When tetragonal germanium(IV) sulfide (space group No. 136) is calculated with MACE-MPA-0 (machine-learned potential), the cell volume per atom is 20.9 Å^3/atom. When GeS2 (I-42d) is measured, the volume is 22.88 Å³/atom (diffraction). We ran SevenNet-0 (machine-learned potential) on orthorhombic TaIr<sub>5</sub> (space group No. 65) (under biaxial strain of +1.5% in the (001) plane) and found that its cell volume per atom is 15.1 Å^3/atom. We ran PET-OMAD-S (machine-learned potential) on cubic ZnPt (space group No. 221) and found that its cell volume per atom is 13.9 Å^3/atom. Experimentally, ZnPt (P4/mmm) has a volume of 14.40 Å³/atom (diffraction). We ran r2SCAN on rhombohedral CuHfAs<sub>2</sub> (space group No. 166) and found that its cell volume per atom is 18.7 Å^3/atom. We ran r2SCAN on 6H-carborundum (under biaxial strain of +1% in the (10-10) plane) and found that its cell volume per atom is 10.5 Å^3/atom. Experiment gives unstrained SiC (6-layer polytype, P63mc) a volume of 10.36 Å³/atom (diffraction). We ran PET-OMat-S+D3(BJ) (machine-learned potential) on trigonal InAl<sub>5</sub>AsSb<sub>5</sub> (space group No. 156) (at a pressure of 1.5 GPa) and found that its cell volume per atom is 28.3 Å^3/atom. When orthorhombic CdPtSn<sub>2</sub>O<sub>6</sub> (space group No. 65) (at a pressure of 3 GPa) is calculated with PET-OMat-S (machine-learned potential), the cell volume per atom is 12.9 Å^3/atom. We ran optB86b-vdW on tetragonal molybdenum monoboride and found that its cell volume per atom is 10.3 Å^3/atom. In the lab, MoB (I41/amd) shows a volume of 10.23 Å³/atom (diffraction). We ran rVV10 on BiSb3Se2Te4 (space group R3m) and found that its cell volume per atom is 32.6 Å^3/atom. When KRbLi2ZrTe4 (space group P2) is calculated with HSE06, the cell volume per atom is 36.0 Å^3/atom. When hexagonal Zr<sub>3</sub>MoC<sub>2</sub>N<sub>2</sub> (space group No. 187) is calculated with rev-vdW-DF2, the cell volume per atom is 11.7 Å^3/atom. We ran PET-OMat-S (machine-learned potential) on Sr2Se3 (space group I41md) (at 4 GPa) and found that its cell volume per atom is 26.2 Å^3/atom. We ran optB88-vdW on rhombohedral Hf<sub>5</sub>C<sub>2</sub>Ge<sub>2</sub>Sn (space group No. 160) and found that its cell volume per atom is 20.9 Å^3/atom. We ran LDA on triclinic Na<sub>2</sub>ScInI<sub>4</sub>Br<sub>2</sub> (space group No. 2) and found that its cell volume per atom is 34.0 Å^3/atom. We ran r2SCAN on monoclinic Cd<sub>4</sub>Hg<sub>2</sub>S<sub>3</sub>Te<sub>2</sub>Se (space group No. 8) and found that its cell volume per atom is 29.2 Å^3/atom. When La3SnO (space group Pm-3m) (+0.8% biaxial strain in the (001) plane) is calculated with r2SCAN, the cell volume per atom is 26.2 Å^3/atom. We ran r2SCAN on orthorhombic Au<sub>3</sub>Ag (space group No. 25) (at a pressure of 4.5 GPa) and found that its cell volume per atom is 17.0 Å^3/atom. We ran LDA on cubic HfPdAgAl (space group No. 216) and found that its cell volume per atom is 16.2 Å^3/atom. When Ni2CuIn (space group P4/mmm) is calculated with HSE12s, the cell volume per atom is 13.0 Å^3/atom. We ran r2SCAN+D3(BJ) on trigonal elemental phosphorus (space group No. 164) and found that its cell volume per atom is 21.2 Å^3/atom. In experiments on P (Cmce), the volume is 19.03 Å³/atom (293 K, diffraction). When trigonal CaMg<sub>2</sub>Bi<sub>2</sub> (space group No. 164) (at a pressure of 2 GPa) is calculated with r2SCAN-L, the cell volume per atom is 28.4 Å^3/atom. In experiments on CaMg2Bi2 (P-3m1) at ambient pressure, the volume is 29.57 Å³/atom (173 K, diffraction). When tetragonal ZrNiSi<sub>2</sub> (space group No. 129) is calculated with r2SCAN-L, the cell volume per atom is 15.3 Å^3/atom. We ran PBEsol+D3(BJ) on orthorhombic ordered Al<sub>1.5</sub>Ga<sub>0.5</sub>SbBi (space group No. 42) (-3% uniaxial deformation along [010]) and found that its cell volume per atom is 28.9 Å^3/atom. When monoclinic ordered MgSe<sub>0.75</sub>Te<sub>0.25</sub> (space group No. 8) is calculated with HSE06, the cell volume per atom is 28.1 Å^3/atom.